Simulation summary

According to r²SCAN, ordered Mg₀.₅Zn₀.₅Pd (P4/mmm) has a lattice constant a of 2.962 Å, a unit-cell parameter c of 6.745 Å, a mass density of 8.492 g cm⁻³ and a mean nearest-neighbor separation of 2.659 Å.

According to r²SCAN, ScInGaN3 (P3m1) (at 12 GPa) has a lattice constant a of 3.124 Å, a unit-cell parameter c of 7.546 Å, a mass density of 7.069 g cm⁻³, a mean nearest-neighbor separation of 2.177 Å, a minimum first-shell distance around Ga of 2.136 Å and a d_max from Ga to its first coordination shell of 2.141 Å.

According to HSE06, ordered Mg₀.₅Cd₀.₅Se₀.₅S₀.₅ (Pmm2) ((001) in-plane biaxial strain of -0.75%) has a lattice constant a of 3.836 Å, a unit-cell parameter b of 5.409 Å, a unit-cell parameter c of 7.793 Å, a mass density of 5.088 g cm⁻³, a mean nearest-neighbor separation of 2.682 Å and a minimum first-shell distance around Se of 2.667 Å.

At the r²SCAN level, Cu2ZnSiS4 (Pc) (-1% uniaxial strain along [100]) shows a lattice constant a of 6.051 Å, a unit-cell parameter b of 6.385 Å, a unit-cell parameter c of 9.549 Å, a mass density of 4.057 g cm⁻³, a mean nearest-neighbor separation of 2.197 Å and a minimum first-shell distance around Zn of 2.314 Å. Measurements on Cu2ZnSiS4 (Pc) find a = 6.134 Å (synchrotron powder X-ray diffraction, on the paper's own axes). Measurements on unstrained Cu2ZnSiS4 (α, orthorhombic) find a density of 3.94 g/cm³ (experimental density).

According to r²SCAN, ordered Mg₀.₅Zn₀.₅Se (R3m) ((0001) in-plane biaxial strain of -1.5%) has a lattice constant a of 4.038 Å, a unit-cell parameter c of 20.36 Å, a mass density of 4.291 g cm⁻³, a mean nearest-neighbor separation of 2.470 Å, a minimum first-shell distance around Mg of 2.515 Å and a d_max from Mg to its first coordination shell of 2.573 Å.

At the HSE06 level, ordered Cd₀.₂₅Zn₀.₅Hg₀.₂₅Se₀.₂₅Te₀.₇₅ (Cm) ((001) in-plane biaxial strain of -1%) shows a lattice constant a of 8.735 Å, a unit-cell parameter b of 8.703 Å, a unit-cell parameter c of 6.366 Å, a mass density of 6.215 g cm⁻³, a mean nearest-neighbor separation of 2.617 Å and a minimum first-shell distance around Te of 2.657 Å.

According to HSE06, ordered Sn₀.₅Si₀.₅O₂ (I-4) has a lattice constant a of 5.315 Å, a unit-cell parameter c of 7.834 Å, a mass density of 3.164 g cm⁻³, a mean nearest-neighbor separation of 1.672 Å, a minimum first-shell distance around O of 1.621 Å and a d_max from O to its first coordination shell of 1.621 Å.

At the HSE06 level, ordered Mg₀.₅Cd₀.₅S₀.₅Te₀.₅ (P3m1) shows a lattice constant a of 4.358 Å, a unit-cell parameter c of 7.085 Å, a mass density of 4.223 g cm⁻³, a mean nearest-neighbor separation of 2.559 Å, a minimum first-shell distance around S of 2.438 Å and a d_max from S to its first coordination shell of 2.622 Å.

At the r²SCAN level, NbTiLa₂Ge₂ (P-4m2) ((001) in-plane biaxial strain of +1%) shows a lattice constant a of 4.146 Å, a unit-cell parameter c of 8.361 Å, a mass density of 6.516 g cm⁻³, a mean nearest-neighbor separation of 2.874 Å, a minimum first-shell distance around Nb of 2.757 Å and a d_max from Nb to its first coordination shell of 2.932 Å.

According to r²SCAN, SnGe3Si2N8 (R3m) has a lattice constant a of 5.817 Å, a unit-cell parameter c of 14.20 Å, a mass density of 6.045 g cm⁻³ and a mean nearest-neighbor separation of 1.885 Å.

At the r²SCAN level, SnGeSiO₆ (P312) shows a lattice constant a of 4.762 Å, a unit-cell parameter c of 4.398 Å, a mass density of 6.065 g cm⁻³, a mean nearest-neighbor separation of 1.827 Å, a minimum first-shell distance around Sn of 2.088 Å and a d_max from Sn to its first coordination shell of 2.088 Å.

According to r²SCAN, CoLaGe (P4/nmm) has a lattice constant a of 4.337 Å, a unit-cell parameter c of 6.737 Å, a mass density of 7.090 g cm⁻³, a mean nearest-neighbor separation of 2.651 Å and an average distance from Co to its 4 nearest neighbors of 2.485 Å. As measured, CoLaGe (P4/nmm) has a = 4.194, c = 7.028 Å (diffraction).

At the r²SCAN level, CdHgZn2Te4 (R3m) shows a lattice constant a of 4.478 Å, a unit-cell parameter c of 44.10 Å, a mass density of 6.207 g cm⁻³ and a mean nearest-neighbor separation of 2.712 Å.

According to HSE06+D3, SeTe2 (P1) (-0.5% biaxial strain in the (001) plane) has a lattice constant a of 4.499 Å, a unit-cell parameter b of 7.065 Å, a unit-cell parameter c of 7.119 Å, a mass density of 5.744 g cm⁻³, a mean nearest-neighbor separation of 2.619 Å and a minimum first-shell distance around Se of 2.582 Å.

According to r²SCAN, Ga₂InP₂As (I-4m2) (under an applied pressure of 6 GPa) has a lattice constant a of 3.913 Å, a unit-cell parameter c of 16.71 Å, a mass density of 5.077 g cm⁻³, a mean nearest-neighbor separation of 2.368 Å, a minimum first-shell distance around In of 2.479 Å and a d_max from In to its first coordination shell of 2.479 Å.

According to r²SCAN, CuAcOTe (P4/nmm) ((001) in-plane biaxial strain of -1%) has a lattice constant a of 4.248 Å, a unit-cell parameter c of 9.609 Å, a mass density of 8.317 g cm⁻³, a mean nearest-neighbor separation of 2.564 Å, a minimum first-shell distance around Te of 2.652 Å and a d_max from Te to its first coordination shell of 2.652 Å.

At the HSE06+D3 level, Li₂TeIBr₅ (Cm) shows a lattice constant a of 6.887 Å, a unit-cell parameter b of 11.83 Å, a unit-cell parameter c of 6.617 Å, a mass density of 4.119 g cm⁻³, a mean nearest-neighbor separation of 2.673 Å and a lattice parameter β (conventional cell) of 92.73 deg.

At the GGA-PBEsol level, CsClF₆ (R-3) (remark: doubtful) shows a lattice constant a of 7.894 Å.

At the r²SCAN level, WRu5 (P-62m) shows a lattice constant a of 4.730 Å, a unit-cell parameter c of 4.295 Å, a mass density of 13.75 g cm⁻³ and a mean nearest-neighbor separation of 2.660 Å.

According to HSE06, In₃BP₃Sb (Amm2) has a lattice constant a of 4.051 Å, a unit-cell parameter b of 8.034 Å, a unit-cell parameter c of 11.60 Å, a mass density of 5.012 g cm⁻³, a mean nearest-neighbor separation of 2.302 Å and an average distance from In to its 4 nearest neighbors of 2.582 Å.

At the r²SCAN level, VZrTi₂Ge₂ (P-4m2) ((001) in-plane biaxial strain of -0.5%) shows a lattice constant a of 3.704 Å, a unit-cell parameter c of 7.287 Å, a mass density of 6.365 g cm⁻³, a mean nearest-neighbor separation of 2.619 Å, a minimum first-shell distance around Ge of 2.618 Å and a d_max from Ge to its first coordination shell of 2.748 Å.

At the HSE06 level, K2CdCl4 (C2/m) (remark: doubtful: two programs disagree under PBEsol) shows a lattice constant a of 13.66 Å.

According to r²SCAN, ordered ScTe₀.₅Se₀.₅ (P-6m2) (uniaxial strain ∥ [0001]: +4.5%) has a lattice constant a of 3.886 Å, a unit-cell parameter c of 7.124 Å, a mass density of 5.286 g cm⁻³, a mean nearest-neighbor separation of 2.828 Å, a minimum first-shell distance around Se of 2.790 Å and a d_max from Se to its first coordination shell of 2.790 Å.

At the HSE06 level, AlRuBa₂O₆ (Fm-3m) (remark: not the ground state) shows a lattice constant a of 7.866 Å, a mass density of 6.806 g cm⁻³ and a mean nearest-neighbor separation of 2.129 Å.

At the r²SCAN level, cubic hafnium(IV) nitride shows a lattice constant a of 6.684 Å, a mass density of 13.16 g cm⁻³, a mean nearest-neighbor separation of 2.187 Å and a closest interatomic contact involving hafnium of 2.187 Å. In experiments on it, a = 6.702 Å (powder) and the density is 13.06 g/cm³ (cubic (c-Hf3N4)).

According to r²SCAN+D3(BJ), TaMoS3Te (P3m1) (+2% biaxial strain in the (0001) plane) has a lattice constant a of 3.386 Å, a unit-cell parameter c of 12.70 Å, a mass density of 6.594 g cm⁻³, a mean nearest-neighbor separation of 2.506 Å, a minimum first-shell distance around S of 2.440 Å and a d_max from S to its first coordination shell of 2.458 Å.

According to HSE06, CuSrLiF₆ (P312) (uniaxial strain ∥ [1-100]: +0.75%) has a lattice constant a of 5.174 Å, a unit-cell parameter c of 5.191 Å, a mass density of 3.773 g cm⁻³, a mean nearest-neighbor separation of 1.961 Å, a minimum first-shell distance around F of 1.884 Å and a d_max from F to its first coordination shell of 2.036 Å.

According to r²SCAN, Hf₂N₂S (P-3m1) has a lattice constant a of 3.569 Å, a unit-cell parameter c of 6.400 Å, a mass density of 9.809 g cm⁻³, a mean nearest-neighbor separation of 2.246 Å, a minimum first-shell distance around S of 2.803 Å and a d_max from S to its first coordination shell of 3.119 Å.

At the r²SCAN level, Cu₃AsSe₄ (P-43m) (under an applied pressure of 0.5 GPa) shows a lattice constant a of 5.543 Å, a mass density of 5.668 g cm⁻³, a mean nearest-neighbor separation of 2.388 Å, a minimum first-shell distance around Se of 2.376 Å, a d_max from Se to its first coordination shell of 2.478 Å and a ΔV/V_0 of -0.743 %. As measured, Cu3AsSe4 (I-42m) at ambient pressure has a density of 5.74 g/cm³ (298 K, pycnometric).

At the HSE06 level, Hf₂CN₄ (P-3m1) (uniaxial strain ∥ [0001]: -1%) shows a lattice constant a of 3.514 Å, a unit-cell parameter c of 7.918 Å, a mass density of 8.334 g cm⁻³, a mean nearest-neighbor separation of 1.712 Å, a minimum first-shell distance around C of 1.222 Å and a d_max from C to its first coordination shell of 1.222 Å.

At the r²SCAN level, scheelite-type calcium molybdate (I4₁/a) shows a lattice constant a of 5.226 Å, a unit-cell parameter c of 11.38 Å, a mass density of 4.274 g cm⁻³, a mean nearest-neighbor separation of 1.888 Å, a minimum first-shell distance around Mo of 1.776 Å and a d_max from Mo to its first coordination shell of 1.776 Å. In experiments on it, a = 5.226, c = 11.43 Å (scheelite, 298 K, X-ray diffraction) and the density is 4.23 g/cm³ (powellite, specific gravity of mineral).

At the HSE06 level, Sr2PbO4-type cadmium stannate shows a lattice constant a of 5.568 Å, a unit-cell parameter b of 9.970 Å, a unit-cell parameter c of 3.194 Å, a mass density of 7.633 g cm⁻³, a mean nearest-neighbor separation of 2.123 Å and a minimum first-shell distance around Sn of 2.047 Å. Experimentally, it has a = 5.546, b = 9.888, c = 3.193 Å (diffraction, on the paper's own axes).